1. dolomite-type BaB2TiO6 (R-3, rhombohedral), +1% axial strain in the [0001] direction: SevenNet-0 (machine-learned potential) V/N 12.5 Å3/atom [experiment: unstrained BaB2TiO6 (R-3): volume 11.92 Å³/atom (diffraction)]
2. LiAg3Cl4 (C2/m): GGA-PBE V/N 21.0 Å3/atom
3. In3Ga2BN6 (P3m1, trigonal), under 7.5 GPa: GGA-PBE V/N 12.4 Å3/atom
4. Bi3MnNbO9 (P21, monoclinic): PBE+U lattice constant a 5.438 Å, b lattice parameter 5.495 Å, lattice parameter c 12.92 Å, angle β between the conventional lattice vectors a and c 100.9 °
5. GaSe, freestanding sheet, -2% in-plane biaxial strain: HSE06@PBE calculated minimum direct energy gap 3.607 eV
6. LaScO3 (R-3c, rhombohedral), under 4 GPa: GGA-PBE harmonic mean of the directional hole effective masses 0.830 m_0
7. NaFeAs (P4/nmm, tetragonal), biaxially strained by +2.4% in the (001) plane: MACE-MPA-0 (machine-learned potential) E_strained − E_unstrained 6.070 meV per atom, mean in-plane normal stress in the tension-positive convention 2.320 GPa
8. AlN (F-43m, cubic), biaxially strained by +1% in the (111) plane: MEAM (force field) V/N 10.5 Å3/atom [experiment: unstrained AlN (P63mc): volume 10.43 Å³/atom (diffraction)]
9. Ga3Al3NAs5 (Pmm2, orthorhombic): GFN1-xTB (tight binding) V/N 20.7 Å3/atom
10. TiTaNbC3 (P-3m1), P-3m1 order with 0% unlike pairs: GGA-PBE DOS near EF (about ±0.4 eV) 0.315 states/eV per atom, energy relative to the P-3m1 ordering with 33% unlike pairs 9.721 meV per atom
11. zinc-blende GaP (F-43m, cubic), biaxially strained by -1% in the (110) plane: GLLB-SC calculated band gap Eg 2.30 eV [experiment: unstrained GaP (F-43m): band gap 2.27 eV]
12. ordered Cd0.25Zn0.75S0.75Se0.25 (Pm, monoclinic): GGA-PBEsol softest optical mode frequency at q = 0 (negative if unstable) 43.52 cm^-1, mean clamped-ion dielectric constant 6.389, directionally averaged long-wavelength refractive index 2.528
13. Zr3Si3N8 (P-6, hexagonal): GGA-PBEsol calculated minimum direct energy gap 2.051 eV
14. LaLuTa2O8 (P2, monoclinic): MACE-MPA-0 (machine-learned potential) (remark: without LO-TO splitting) highest optical phonon frequency at Γ 772 cm^-1
15. ScGaSnO5 (P2/m, monoclinic): GGA-PBE Sc-site bond length averaged over the 6 nearest neighbours 2.134 Å
16. Bi2S3 (R-3m), +1.5% biaxial strain in the (0001) plane: r²SCAN+D3(BJ) strain perpendicular to the (0001) plane -1.542 %
17. SnSSe (P63mc, hexagonal), biaxially strained by +1.5% in the (0001) plane: PBE+D3(BJ) softest optical mode frequency at q = 0 (negative if unstable) 24.45 cm^-1
18. BiSbSTe2, freestanding sheet, +4.5% in-plane biaxial strain: r²SCAN (remark: doubtful) electron affinity χ 5.07 eV
19. Zr4WC5 (R-3m, rhombohedral): vdW-DF-C09 V/N 12.2 Å3/atom
20. Cd4Hg2S3Se3 (P-3m1, trigonal): MACE-MPA-0 (machine-learned potential) V/N 22.6 Å3/atom
21. ZnReS4 (P2/m, monoclinic): PET-OMat-S (machine-learned potential) (remark: without LO-TO splitting) highest optical phonon frequency at Γ 365 cm^-1
22. RuCuAl4 (I422, tetragonal), -0.5% axial strain in the [110] direction: PW91 DOS near EF (about ±0.2 eV) 0.513 states/eV per atom
23. Ru2CoPtSi8 (P2/m, monoclinic): PET-OMat-S (machine-learned potential) (remark: without LO-TO splitting) highest optical phonon frequency at Γ 369 cm^-1
24. BaAu4As2 (R-3m, rhombohedral): GGA-PBE V/N 22.8 Å3/atom
25. WC-type NbN: PET-OMat-S (machine-learned potential) (remark: without LO-TO splitting) highest optical phonon frequency at Γ 532 cm^-1
26. Mg7PbSe6Te2 (Amm2): PET-OMat-S (machine-learned potential) softest optical mode frequency at q = 0 (negative if unstable) 23.64 cm^-1
27. ordered Ga0.75Al0.25N (Cm, monoclinic): HSE06@PBE calculated band gap Eg 3.48 eV [experiment: Ga0.75Al0.25N (alloy): optical gap 4.2 eV (film, nanostructure, 10 K, approximate absorption edge, waveguide layer in GaN quantum dot heterostructure, photoluminescence excitation)]
28. SiAs2CSe5 (P3m1): rev-vdW-DF2 V/N 20.1 Å3/atom
29. MnNi2Si (Fm-3m): PW91 magnetic moment per atom 0.92 μ_B/atom
30. Mn2Co4GeSb (R-3m): PET-OMat-S (machine-learned potential) V/N 12.7 Å3/atom
31. LuFe2O4 (C2/m, monoclinic): GGA-PBE maximum local spin moment 3.589 Bohr magnetons
32. ordered MoS0.75SeTe0.25 (Cm, monoclinic), uniaxial ε_[010] = +1.6%, ε⊥ = 0: r²SCAN+D3(BJ) harmonic mean of the directional hole effective masses 0.941 m_0, E_strained − E_unstrained 2.770 meV per atom, σ (uniaxial, tension positive) 2.901 GPa